DFT results

| Compound | Space group | Case | expt. | Functional | Calculated band gap [eV] |
|---|---|---|---|---|---|
| LiAgC2 | P-6m2 | - | - | LDA | 1.35 |
| AsO2 | I41/amd | - | - | r²SCAN | 0.00 |
| AgCd2AlSe4 | P1 | - | - | HSEsol | 1.12 |
| Au2ClF3 | C2 | sheared by +1.8% between the [001] and [010] axes | - | HSE06+D3(BJ) | 0.40 |
| InBi2 | P6/mmm | +1.6% [1-100] uniaxial strain, lateral dimensions fixed | - | LDA | 0.00 |
| GaIn3AlN5 | R3m | - | - | r2SCAN+D4 | 0.46 |
| GaAl3P4 | Pmm2 | (100)-plane biaxial strain: -0.75% | - | GAM | 2.10 |
| InBSbAs | Pmm2 | - | - | sX-LDA | 0.00 |
| HfSnMnN | Cmcm | - | - | HSE06 | 0.00 |
| Sr2LaNbO6 | C2/m | constrained to the Ba2LaNbO6 lattice | - | HSE06 | 4.59 |
| KTaO3 | Pm-3m | P4mm before relaxation | band gap 3.65 eV (cubic perovskite, 77 K, second of two analyses of same data, Faraday effect) | MS2 | 2.36 |
| C2H7N3Se2 | P-1 | - | - | DD-r2SCANH | 2.69 |
| YTaBi2O8 | Cmmm | - | - | PBEsol | 0.00 |
| K4Li2AlGaP4 | I222 | at 2 GPa | - | PBEsol | 1.76 |
| Cd5SeTe4 | I-4 | - | Cd5SeTe4 (alloy, F-43m): band gap 1.43 eV (photoluminescence) | r2SCAN+D3(BJ) | 1.09 |
| TiPt2Al | Fm-3m | - | - | LDA | 0.00 |